Experimentally, GdN (Fm-3m) has a volume of 15.62 Å³/atom (diffraction). Calculations on GdN (No. 225) with LDA yield a V/N of 14.5 Å^3/atom.